First-principles data

Within PBE+U, Gd3Si2O8Cl (space group C2/c) is found to have a lattice constant a of 14.07 Å, a lattice constant b of 6.322 Å, a lattice constant c of 8.685 Å and a β of the conventional cell of 98.30 °.

Ir2PtNiSi4 (space group Pm) (+1.2% uniaxial strain along [100]) was studied in DFT (PBE), where its lattice constant a equals 5.484 Å, its lattice constant b equals 3.471 Å, its lattice constant c equals 6.008 Å, its density equals 10.90 g/cm³, its mean distance to the nearest neighbour equals 2.395 Å and its shortest distance from Si to its first shell of neighbours equals 2.371 Å.

Cd4Mg2Se3Te3 (space group P3m1) (external pressure of 6 GPa) was studied in DFT (PBEsol), where its lattice constant a equals 4.272 Å, its lattice constant c equals 20.93 Å, its density equals 5.614 g/cm³, its mean distance to the nearest neighbour equals 2.583 Å, its shortest distance from Te to its first shell of neighbours equals 2.649 Å and its longest distance from Te to its first shell of neighbours equals 2.727 Å.

Er3Nd5CoGa3 (space group P63mc) was studied in DFT (PBE), where its lattice constant a equals 10.09 Å and its lattice constant c equals 7.304 Å.

NaCl-type indium(II) telluride (external pressure of 1 GPa) was studied in DFT (PBEsol), where its lattice constant a equals 6.121 Å, its density equals 7.022 g/cm³, its mean distance to the nearest neighbour equals 3.060 Å, its shortest distance from In to its first shell of neighbours equals 3.060 Å, its longest distance from In to its first shell of neighbours equals 3.060 Å and its change in volume equals -1.945 %. Experimentally, InTe (Fm-3m) at ambient pressure has a = 6.177 Å (298 K). Experimentally, InTe (tetragonal, I4/mcm) at ambient pressure has a density of 6.29 g/cm³.

the titanium platinum telluride TiPtTe4 (space group P2/m) (external pressure of 4 GPa) was studied in r2SCAN+D3(BJ), where its lattice constant a equals 5.728 Å, its lattice constant b equals 3.885 Å, its lattice constant c equals 6.656 Å, its density equals 8.447 g/cm³ and its mean distance to the nearest neighbour equals 2.697 Å.

Within DFT (PBE), CdZnS2 (space group P3m1) (-3% biaxial strain in the (0001) plane) is found to have a lattice constant a of 3.886 Å, a lattice constant c of 20.28 Å, a density of 4.542 g/cm³, a mean distance to the nearest neighbour of 2.401 Å, a shortest distance from S to its first shell of neighbours of 2.335 Å and a longest distance from S to its first shell of neighbours of 2.538 Å.

intermetallic Mg2Y (space group P63/mmc) was studied in DFT (PBEsol), where its lattice constant a equals 3.314 Å, its lattice constant c equals 16.28 Å, its density equals 2.950 g/cm³ and its mean distance to the nearest neighbour equals 3.237 Å.

Al5In2AsSb4P2 (space group Cm) (-1% uniaxial strain parallel to [100]) was studied in DFT (PBEsol), where its lattice constant a equals 18.20 Å, its lattice constant b equals 4.243 Å, its lattice constant c equals 10.38 Å, its density equals 4.399 g/cm³, its mean distance to the nearest neighbour equals 2.520 Å and its shortest distance from P to its first shell of neighbours equals 2.387 Å.

Within r2SCAN meta-GGA, the vanadium platinum silicide VPt2Si3 (space group Pmc21) (+2.4% (001) biaxial strain) is found to have a lattice constant a of 3.558 Å, a lattice constant b of 9.312 Å, a lattice constant c of 5.350 Å, a density of 9.844 g/cm³, a mean distance to the nearest neighbour of 2.447 Å and a shortest distance from Si to its first shell of neighbours of 2.388 Å.

the molybdenum platinum silicide MoPt2Si3 (space group Pmc21) (-2.25% uniaxial strain parallel to [001]) was studied in DFT (PBE), where its lattice constant a equals 3.547 Å, its lattice constant b equals 9.265 Å, its lattice constant c equals 5.400 Å, its density equals 10.67 g/cm³, its mean distance to the nearest neighbour equals 2.447 Å and its shortest distance from Si to its first shell of neighbours equals 2.393 Å. When MoPt2Si3 (Pmc21) is measured, a = 3.484, b = 9.151, c = 5.482 Å (293 K, diffraction, on the paper's own axes).

Within DFT (PBE), the chromium titanium zirconium nitride CrTiZrN3 (space group Imm2) is found to have a lattice constant a of 3.075 Å, a lattice constant b of 4.396 Å, a lattice constant c of 9.155 Å, a density of 6.256 g/cm³, a mean distance to the nearest neighbour of 2.111 Å and a shortest distance from Cr to its first shell of neighbours of 2.072 Å.

Pb2F2ClBr (space group P4mm) was studied in DFT (PBE), where its lattice constant a equals 4.158 Å, its lattice constant c equals 7.789 Å, its density equals 7.002 g/cm³, its mean distance to the nearest neighbour equals 2.762 Å, its shortest distance from Pb to its first shell of neighbours equals 2.544 Å and its longest distance from Pb to its first shell of neighbours equals 2.598 Å.

In2B3N3As2 (space group R3m) (external pressure of 3 GPa) was studied in r2SCAN+rVV10, where its lattice constant a equals 2.985 Å, its lattice constant c equals 48.41 Å, its density equals 6.051 g/cm³, its mean distance to the nearest neighbour equals 1.810 Å, its shortest distance from B to its first shell of neighbours equals 1.497 Å and its longest distance from B to its first shell of neighbours equals 1.802 Å.

Within DFT (PBEsol), the cesium lead oxide Cs2PbO3 (space group Cmcm) is found to have a lattice constant a of 11.26 Å, a lattice constant b of 7.745 Å, a lattice constant c of 6.072 Å, a density of 6.534 g/cm³ and a mean distance to the nearest neighbour of 2.380 Å.

Within DFT (PBEsol), Sc2In3GaN6 (space group Cm) (-2.4% biaxial strain in the (001) plane) is found to have a lattice constant a of 9.873 Å, a lattice constant b of 4.457 Å, a lattice constant c of 6.455 Å, a density of 7.177 g/cm³, a mean distance to the nearest neighbour of 2.160 Å and a shortest distance from N to its first shell of neighbours of 2.086 Å.

Within DFT (PBEsol), ordered Mg0.4Zn0.6S0.6Se0.4 (space group R3m) is found to have a lattice constant a of 3.935 Å, a lattice constant c of 48.78 Å, a density of 3.800 g/cm³ and a mean distance to the nearest neighbour of 2.379 Å.

Within DFT (PBE), ordered Hf0.4Ti0.6N (space group I4/mmm) (+2.4% uniaxial strain parallel to [001]) is found to have a lattice constant a of 3.095 Å, a lattice constant c of 22.40 Å, a density of 8.833 g/cm³, a mean distance to the nearest neighbour of 2.144 Å, a shortest distance from N to its first shell of neighbours of 2.078 Å and a longest distance from N to its first shell of neighbours of 2.415 Å.

the vanadium indium oxide V4In2O9 (space group C2/m) was studied in PBE+U, where its lattice constant a equals 18.61 Å, its lattice constant b equals 3.865 Å, its lattice constant c equals 12.00 Å and its β of the conventional cell equals 105.9 °.

the titanium tantalum silicide TiTaSi4 (space group Amm2) (+1% uniaxial strain parallel to [010]) was studied in DFT (PBEsol), where its lattice constant a equals 3.563 Å, its lattice constant b equals 3.563 Å, its lattice constant c equals 13.53 Å, its density equals 6.599 g/cm³, its mean distance to the nearest neighbour equals 2.508 Å and its shortest distance from Ta to its first shell of neighbours equals 2.614 Å.

intermetallic WFe (space group Cmmm) (-2.4% (001) biaxial strain) was studied in DFT (PBEsol), where its lattice constant a equals 3.054 Å, its lattice constant b equals 4.087 Å, its lattice constant c equals 4.163 Å, its density equals 15.32 g/cm³, its mean distance to the nearest neighbour equals 2.551 Å and its shortest distance from W to its first shell of neighbours equals 2.551 Å.

Within DFT (PBEsol), Mn3ZnMgLiO8 (space group R3m) is found to have a lattice constant a of 5.717 Å, a lattice constant c of 14.49 Å, a density of 4.729 g/cm³, a mean distance to the nearest neighbour of 1.915 Å, a shortest distance from Mg to its first shell of neighbours of 2.027 Å and a longest distance from Mg to its first shell of neighbours of 2.036 Å.

Within DFT (PBEsol), sodium bismuth disulfide (space group R-3m) (external pressure of 3 GPa) is found to have a lattice constant a of 3.954 Å, a lattice constant c of 19.57 Å, a density of 5.568 g/cm³, a mean distance to the nearest neighbour of 2.798 Å, a shortest distance from S to its first shell of neighbours of 2.791 Å and a longest distance from S to its first shell of neighbours of 2.820 Å.

Within PBE+D3(BJ), tetragonal bismuthyl chloride is found to have a lattice constant a of 3.907 Å, a lattice constant c of 7.328 Å, a density of 7.730 g/cm³ and a mean distance to the nearest neighbour of 2.576 Å. In the lab, it shows a = 3.883, c = 7.347 Å (tetragonal) and a density of 7.72 g/cm³ (bismoclite).